Calculated properties

| Compound | Space group | System | Method | Remark | Result | experiment |
|---|---|---|---|---|---|---|
| La2Cl3I3 | P-6 | - | HSE06 | doubtful: it includes the strain energy of another functional's geometry | E_form -2.20 eV atom⁻¹ | - |
| TaPt | Cmcm | -3% biaxial strain in the (010) plane | r2SCAN | without LO-TO splitting | top zone-centre optical mode 208 1/cm | - |
| In₂Al₃Sb₄As | R3m | - | LDA | doubtful: it includes the strain energy of another functional's geometry | E_form -0.14 eV atom⁻¹ | - |
| Ca2Mg3Pd2 | C2/m | +2% biaxial strain in the (001) plane, other dimensions held | PBEsol | - | density of states within about 0.2 eV of the Fermi energy 0.516 states/eV per atom; ΔE vs. the undeformed cell 5.959 meV atom⁻¹; ⟨σ∥⟩ (tension positive) 2.026 GPa | - |
| Y2CdCu3 | P4mm | - | PBEsol | - | E_form -0.17 eV atom⁻¹ | - |
| TaNiCu | P-6m2 | - | PBEsol | - | E_form -0.13 eV atom⁻¹ | - |
| CsAgCdO₂ | C2/m | - | MACE-MPA-0 (machine-learned potential) | - | V/N 22.2 A^3/atom | - |
| Ga₂Al₂N₃As | P3m1 | +3% equibiaxial strain in (0001) | r2SCAN | - | V/N 13.8 A^3/atom | - |
| CaGaGeH | P3m1 | - | PBE0 | - | V/N 17.6 A^3/atom | volume = 17.90 Å³/atom (diffraction) |
| Ir₂AgZn₄ | Cmmm | - | HSE06 | - | computed energy band gap 0.00 eV | - |
| NaScCdH₆ | P6̄ | - | r²SCAN+SOC | - | E_form -0.23 eV atom⁻¹ | - |
| MgZn₂SeTe₂ | P3m1 | +3.6% [0001] uniaxial strain, lateral dimensions fixed | r2SCAN | - | ΔE vs. the undeformed cell 9.913 meV atom⁻¹; stress along the uniaxial loading direction (positive for tension) 3.181 GPa | - |